Computed values

cubic La<sub>3</sub>YAl<sub>4</sub>O<sub>12</sub> (Im-3m), under 3 GPa pressure by HSE06@PBE => theoretical band gap E<sub>g</sub> 5.1 eV
cubic Al<sub>3</sub>InAs<sub>4</sub> (P-43m), [110] axis strained uniaxially by -0.5% by GGA-PBE => strain energy per atom 0.190 meV/atom, uniaxial tensile stress (negative in compression) -0.479 GPa
monoclinic MnFe<sub>7</sub> (P2/m), +2% (001) biaxial strain by MEAM (force field) => mean atomic volume 12 A^3/atom
rhombohedral LaYAl<sub>2</sub>O<sub>6</sub> (R32), -2.4% (0001) biaxial strain by PET-OMAD-S (machine-learned potential) => mean atomic volume 10 A^3/atom
tetragonal AuSn<sub>2</sub> (I4/mmm), -2.4% (001) biaxial strain by GGA-PBEsol => mean atomic volume 22 A^3/atom [experiment: unstrained AuSn2 (Pbca): volume 23.88 Å³/atom (diffraction)]
trigonal GaAlN<sub>2</sub> (P3m1), [0001] axis strained uniaxially by -1% by MS2 => mean atomic volume 11 A^3/atom
tetragonal SnO<sub>2</sub> (P4<sub>2</sub>/nmc) by WC => mean atomic volume 12 A^3/atom [experiment: SnO2 (P42/mnm): volume 11.97 Å³/atom (diffraction)]
monoclinic TiMoSi<sub>4</sub> (P2/c) by GGA-PBE => DOS near E<sub>F</sub> (about ±0.4 eV) 0.393 states/eV per atom
monoclinic SnSi<sub>2</sub>O<sub>6</sub> (C2) by GW (G₀W₀@PBE) => theoretical band gap E<sub>g</sub> 6.2 eV
Ta3Mo3C4 (P3m1), +1.6% biaxial strain in the (0001) plane by GGA-PBE => mean atomic volume 13 A^3/atom
AlBNP (P-6m2), +1% biaxial strain in the (0001) plane by PBE+D3 => strain energy per atom 5.082 meV/atom, mean in-plane normal stress in the tension-positive convention 5.439 GPa
rhombohedral TiSi<sub>4</sub>C<sub>5</sub> (R3m) by GGA-PBEsol => theoretical direct gap E<sub>g</sub>,dir 1.424 eV
hexagonal ZnSiN<sub>2</sub> (P-6m2) by LDA (VWN) => DOS near E<sub>F</sub> (about ±0.2 eV) 0.271 states/eV per atom, mean Fermi speed 5.167 10⁵ m/s
Zr3Ga2 (P4/mbm), -0.75% biaxial strain in the (001) plane by GGA-PBEsol => DOS near E<sub>F</sub> (about ±0.2 eV) 1.099 states/eV per atom, mean in-plane normal stress in the tension-positive convention -1.478 GPa
cubic Au<sub>8</sub>S (F-43m), under 4 GPa pressure by r²SCAN => mean atomic volume 19 A^3/atom
WMoAl10 (P312), at 12 GPa by DFT-LDA => mean atomic volume 14 A^3/atom
tetragonal Ca<sub>2</sub>AlNbO<sub>6</sub> (P4/mmm) by MACE-MPA-0 (machine-learned potential) => bulk elastic modulus 180 GPa
tetragonal TiGeO<sub>4</sub> (P-4m2), under 4 GPa pressure by GGA-PBE => mean atomic volume 10 A^3/atom
tetra-auricupride (AuCu) by r²SCAN => lowest zone-center optical phonon frequency (negative if imaginary) 135.7 1/cm
cubic Fe (Fm-3m) by r2SCAN+rVV10 (remark: doubtful) => bulk elastic modulus 322 GPa [experiment: Fe (bcc, Im-3m): bulk modulus 169.8 GPa]
BaSrNiWO6 (F-43m), +0.8% uniaxial strain along [001] by r²SCAN => D<sub>calc</sub> 7.316 g/cm3, average nearest-neighbour interatomic distance 2.120 Å, minimum distance from Sr to its nearest neighbors 2.819 Å, longest Sr bond length in the first coordination shell 2.833 Å, average transverse strain -0.243 %
monoclinic InGa<sub>4</sub>BN<sub>6</sub> (Cm) by DFT-LDA => theoretical band gap E<sub>g</sub> 1.5 eV
MoSe<sub>2</sub>, nanosheet, under an in-plane biaxial strain of +2% by GGA-PBEsol => theoretical band gap E<sub>g</sub> 1.4 eV
tetragonal CuNiO<sub>2</sub> (P4/mmm) by GGA-PBEsol (remark: doubtful) => D<sub>calc</sub> 7.239 g/cm3, average nearest-neighbour interatomic distance 2.067 Å, lattice constant a 2.926 Å, c 4.134 Å, mean bond length between the Cu site and its 6 nearest neighbours 2.068 Å
tetragonal Cd<sub>2</sub>SSe (P-4m2), shear strain of +2.4% between the [100] and [001] directions by Stillinger-Weber (force field) (remark: without LO-TO splitting) => highest optical phonon frequency at Γ 368 1/cm
rhombohedral NaBiZr<sub>2</sub>O<sub>6</sub> (R3) by GGA-PBEsol => effective mass of electrons 0.66 m₀
monoclinic HfTi<sub>7</sub>Si<sub>7</sub>Ge (Pm), (001) in-plane biaxial strain of +4.5%, no out-of-plane cell relaxation by GGA-PBE => DOS near E<sub>F</sub> (about ±0.4 eV) 0.486 states/eV per atom
monoclinic Ga<sub>2</sub>PAs (Pm), (010) in-plane biaxial strain of +2.4%, no out-of-plane cell relaxation by DFT-LDA => m<sub>h</sub>* (harmonic average over directions) 0.109 m₀, strain energy per atom 13.87 meV/atom, mean in-plane normal stress in the tension-positive convention 4.349 GPa
tetragonal Hf<sub>3</sub>ZrSe<sub>8</sub> (P-42m) by RPBE => theoretical direct gap E<sub>g</sub>,dir 0.501 eV
trigonal TiS<sub>2</sub> (P-3m1), +1% (0001) biaxial strain by GGA-PBEsol => mean Fermi speed 3.268 10⁵ m/s
cubic SrSnO<sub>3</sub> (Pm-3m), fixed BaSnO<sub>3</sub> cell by GGA-PBE => average nearest-neighbour interatomic distance 2.268 Å, mean bond length between the Sr site and its 12 nearest neighbours 2.962 Å
Sb<sub>2</sub>O<sub>2</sub>ClBr, nanosheet, +1.2% in-plane uniaxial strain perpendicular to the shortest lattice vector by DFT-LDA => ionization potential 7.2 eV